At the r2SCAN level, B19 MoRh (#51) shows an incompressibility of 287 GPa. In experiments on As4S4 (P21/c), the bulk modulus is 8.1 GPa (energy-dispersive X-ray diffraction). At the r2SCAN+rVV10 level, realgar (As4S4) (#14) shows an incompressibility of 14 GPa. According to r2SCAN+rVV10, BaCd2Zn2Se5 (#115) has an incompressibility of 56 GPa. According to r2SCAN, Co2Al4O9 (C2/m) has an incompressibility of 206 GPa. At the r2SCAN level, Zn3GaAl3 (#148) shows an incompressibility of 86 GPa. According to r2SCAN+rVV10, In(SeO3)Cl (#62) has an incompressibility of 45 GPa. At the r2SCAN level, Pd6Ag2P (#225) shows an incompressibility of 149 GPa. According to r2SCAN, In5S7 (#12) has an incompressibility of 44 GPa.